* YWN3 [Pm], +1.2% biaxial strain in the (001) plane: DFT (r2SCAN) E_strained − E_unstrained 2.909 meV per atom, average in-plane stress (tensile positive) 2.725 GPa
* FrNa2O4Ta [I-42m]: HSE06+BSE lowest direct exciton binding energy 0.838 eV, 589 nm refractive index with excitonic contributions included 1.804
* AsBiPSbTi4 [P2/m], (001)-plane biaxial strain: -3%: MACE-MPA-0 (machine-learned potential) lowest zone-center optical phonon frequency (negative if imaginary) 62.65 cm-1
* SbTaTi2 [P4/mmm]: TPSS density of states within about 0.2 eV of the Fermi energy 0.713 states/eV per atom, average Fermi velocity 3.435 10⁵ m/s
* D019 Fe3Sn: hybrid DFT (HSE06) average volume per atom 14.8 A^3/atom [experiment: volume 13.98 Å³/atom (diffraction)]
* HfNiPtSi2 [I-4m2]: vdW-DF-C09 density of states within about 0.2 eV of the Fermi energy 0.632 states/eV per atom
* Ca2Pd [I4/mcm]: BEEF-vdW density of states within about 0.2 eV of the Fermi energy 0.596 states/eV per atom
* SrAg2Se2 [P-3m1]: DFT (LDA) (remark: doubtful: the gap is so narrow that the bands may be inverted) hole effective mass (harmonic mean over directions) 0.132 m_e
* gallium antimonate (GaSbO4) [F-43m]: DFT (PBEsol) modulus of rigidity (Hill average) 19.34 GPa, VRH Young's modulus 54.08 GPa, c11 101.2 GPa, c12 82.48 GPa, c44 31.26 GPa
* AlBa2Co [R3m]: BEEF-vdW density of states within about 0.2 eV of the Fermi energy 1.204 states/eV per atom, average Fermi velocity 2.060 10⁵ m/s
* Ir3MoRu3Ti [P4mm]: HSEsol+SOC theoretical band gap 0.00 eV
* In2Al5P3Bi4 [R3m], on the lattice of In2Al5P3Sb4: r2SCAN+D3(BJ) theoretical band gap 0.00 eV
* CaMnCr4Se8 [F-43m], +1% uniaxial strain along [111]: DFT (PBEsol) maximum local spin moment 4.202 Bohr magnetons, E_strained − E_unstrained 0.378 meV per atom, uniaxial tensile stress (negative in compression) 0.558 GPa
* Ba3HgN2O [P4/mmm]: DFT (PBEsol) (remark: doubtful: the gap is so narrow that the bands may be crossed or inverted) theoretical minimum vertical band gap 0.080 eV
* Br4ClIIn2 [Cm]: MACE-MPA-0+D3(BJ) (machine-learned potential) bulk modulus K 12 GPa
* 3R-gallium monoselenide: HSE06+D3 theoretical band gap 1.90 eV [experiment: band gap 2.0 eV]
* HNSr [I4mm]: DFT (r2SCAN) m_e* 0.32 m_e
* ordered Hg0.75Mg0.25S [P-43m]: DFT (PBEsol) lowest zone-center optical phonon frequency (negative if imaginary) 22.41 cm-1
* AsBa2PS6 [R3]: mBEEF (remark: doubtful: it includes the strain energy of another functional's geometry) E_form -1.20 eV per atom
* KLiMgTe2 [I-4m2]: DFT (PBEsol) c13 9.86 GPa, c33 36.76 GPa, c44 3.19 GPa, Hill-averaged Poisson ratio 0.325
* As3Mg2PPbSi [P1]: DFT (PBEsol) m_e* 0.31 m_e
* ordered ZnSe0.125Te0.875 [P3m1], (10-10) biaxial strain, ε_∥ = -3%, ε_⊥ = 0: DFT (PBEsol) E_strained − E_unstrained 20.02 meV per atom, average in-plane stress (tensile positive) -4.191 GPa
* AuInZr [P-6m2]: DFT (PBEsol) (remark: doubtful: the cell's symmetry or starting geometry may have kept it from a lower structure) density of states within about 0.4 eV of the Fermi energy 0.601 states/eV per atom, maximum zone-centre vibrational frequency of the computational cell 205.5 cm-1
* Al2NP [R3m]: HSEsol average volume per atom 14.7 A^3/atom
* Ba2Sr2As2O [I4/mmm]: TASK hole effective mass (harmonic mean over directions) 0.396 m_e
* O2Sc2Se [P-3m1], uniaxially strained by -2% along [0001]: DFT (PBEsol) lowest zone-center optical phonon frequency (negative if imaginary) 159.2 cm-1
* BrCa2Cl5Li2 [P1]: DFT (r2SCAN) average electronic part of the relative permittivity 2.788, long-wavelength refractive index n_∞ averaged over polarisation directions 1.670
* AsLa4PSb2 [P2/m]: PET-OMat-S (machine-learned potential) average volume per atom 31.7 A^3/atom
* AsOsPd [F-43m]: r2SCAN-L density of states within about 0.2 eV of the Fermi energy 0.448 states/eV per atom, average Fermi velocity 6.954 10⁵ m/s
* AgPtZr6 [Pm-3]: EAM (force field) modulus of rigidity (Hill average) 18.18 GPa, VRH Young's modulus 51.50 GPa, c11 192.4 GPa, c12 57.73 GPa, c44 4.28 GPa, Hill-averaged Poisson ratio 0.416
* Ni5Pb [R32]: DFT (PBEsol) density of states within about 0.2 eV of the Fermi energy 1.414 states/eV per atom, DOS spin polarization near E_F -22.45 %, maximum local spin moment 0.170 Bohr magnetons
* CaFPt [R-3m]: DFT (PBEsol) bulk modulus K 92 GPa